Simulation summary

| crystal | symmetry | system | functional | remark | theoretical direct band gap [eV] | measured |
|---|---|---|---|---|---|---|
| HfWO5 | No. 25 | - | r2SCAN meta-GGA | - | 1.788 | - |
| PbPS3 | - | isolated sheet, in-plane ε_xx = ε_yy = +2% | HSE06 hybrid DFT | - | 2.784 | - |
| Mg3S2Se | P-3m1 | +1% biaxial strain in the (11-20) plane | PW91 | - | 2.912 | - |
| ordered Sc0.25In0.25Al0.5N | No. 10 | - | DFT (PBEsol) | - | 1.875 | - |
| LuScTa2O8 | No. 3 | - | HSE06 hybrid DFT | - | 5.697 | - |
| ZrS2 | No. 164 | - | DFT-LDA | - | 1.302 | - |
| GaTe | - | sheet | HSE06@PBE | - | 2.288 | - |
| ordered In0.375Ga0.625Te0.125Se0.875 | No. 8 | - | HSE06@PBE | - | 1.097 | - |
| wurtzite CuCl | No. 186 | - | HSE06 hybrid DFT | - | 2.407 | CuCl (F-43m): band gap 3.39 eV (2 K) |
| As6SSe4Te4 | - | isolated sheet, in the Sb6SSe4Te4 lattice | LAK | doubtful: a control may not isolate what it is meant to, or may not be quite as described | 1.392 | - |
| zinc-blende GaN | - | - | HSE06 hybrid DFT | - | 2.590 | band gap 3.28 eV (zincblende) |
| ferroelectric LiNbO3 | R3c | +6.75% shear strain between [1-100] and [0001] | GLLB-SC | - | 5.853 | unstrained LiNbO3 (R3c): smallest direct gap 4.3 eV (single crystal, 298 K, direct transition) |